WN (space group Pnma, no. 62)
functional: r2SCAN
lattice constant a: 5.731 Å
lattice constant b: 2.853 Å
lattice constant c: 5.003 Å
density: 16.06 g/cm³
mean distance to the nearest neighbour: 2.177 Å
shortest distance from W to another atom: 2.177 Å
observed: WN (hexagonal, P-6m2): density = 15940 kg/m³

Sr4Zr3O10 (space group I4/mmm), +1% uniaxial strain along [100]
functional: HSE06
calculated smallest direct gap: 5.091 eV
energy relative to the unstrained cell: 1.120 meV/atom
uniaxial stress, positive in tension: 2.617 GPa

ZnS (space group Cmcm, no. 63)
functional: r2SCAN+rVV10
lattice constant a: 3.461 Å
lattice constant b: 12.19 Å
lattice constant c: 3.480 Å
density: 4.406 g/cm³
mean distance to the nearest neighbour: 2.418 Å
observed: ZnS (wurtzite, P63mc): density = 4 g/cm³

orthorhombic BaSi2, at 4 GPa
functional: PBEsol
volume: 25.4 Å³/atom
observed: BaSi2 (Pnma) at ambient pressure: volume = 29.03 Å³/atom (diffraction)